Computed values

Sc6As2PSe3 (C2/m, No. 12) was studied in hybrid DFT (HSE06), where its lowest optical phonon at the zone centre (negative if imaginary) equals 96.27 cm⁻¹. Within DFT (r2SCAN), GaAl3N3P (Amm2, No. 38) (uniaxially strained by -0.5% along [010]) is found to have an energy relative to the unstrained cell of 0.259 meV/atom and a uniaxial stress, positive in tension of -1.206 GPa. Within DFT (r2SCAN), CuAl7 (P4/mmm) (on the lattice of AgAl7) is found to have a calculated band gap of 0.00 eV. Within SOGGA, ordered GaP0.6As0.4 (I-4m2, No. 119) is found to have a formation energy of -0.32 eV per atom. SnSiGe2 (Pmm2) was studied in DFT (r2SCAN), where its volume equals 24.9 Å³ per atom. Within DFT (r2SCAN), Ta2TiWSi4 (Pmm2, No. 25) is found to have a volume of 15.3 Å³ per atom. Sc2InN (P63/mmc) was studied in HSE03, where its calculated band gap equals 0.00 eV. Within PET-OMat-S (machine-learned potential), ordered Rb0.5Na0.5MgBi (P4mm, No. 99) is found to have a lowest optical phonon at the zone centre (negative if imaginary) of 46.63 cm⁻¹, a mean lattice thermal conductivity at 300 K of 1.087 W/(m K), a lattice thermal conductivity across the c axis at 300 K of 1.474 W/(m K), a lattice thermal conductivity along the c axis at 300 K of 0.311 W/(m K) and a mean lattice thermal conductivity at 300 K with a single isotope of each element of 1.092 W/(m K). Within r2SCAN+D3(BJ)-ATM, zinc-blende ZnS (shear strain of +4.5% between the [110] and [001] directions) is found to have a static dielectric constant of 8.4. In the lab, unstrained ZnS (F-43m) shows a static permittivity of 8.9 (300 K, oscillator fit to infrared reflectivity). Within optB88-vdW, ordered Hf0.5Ti0.5SeTe (P2/m, No. 10) is found to have a formation energy of -1.11 eV per atom. Bi2WO6 (BWO) (Aea2, No. 41) (uniaxially strained by -1.5% along [010]) was studied in GW (G₀W₀@HSE06), where its calculated smallest direct gap equals 3.728 eV. SrAgSi (P63/mmc, No. 194) was studied in PET-OMat-S (machine-learned potential), where its lowest optical phonon at the zone centre (negative if imaginary) equals 61.66 cm⁻¹.